Simulation summary

hybrid DFT (HSE06) run on cryolite (Na3AlF6) finished: a-axis lattice constant = 5.407 Å, b = 5.618 Å, c = 9.472 Å [measured: a = 5.392, b = 5.601, c = 7.756 Å (monoclinic alpha phase, powder, 5 K, P21/n setting, neutron diffraction, on the paper's own axes)]
hybrid DFT (HSE06) run on CsZnInP2 (C2/m), (110) face, 11.9 Å thick layer finished: electron affinity (EA) = 2.10 eV
r2SCAN+SOC run on TaTi7Ru6Cu2 (Cm), two solute atoms near each other finished: density of states within about 0.4 eV of the Fermi energy = 0.516 states/eV per atom
DFT (PBEsol) run on NaBa2Ta3O9 (P-3m1), neutral Ta(i), 30-atom supercell finished: density of states within about 0.4 eV of the Fermi energy = 0.232 states/eV per atom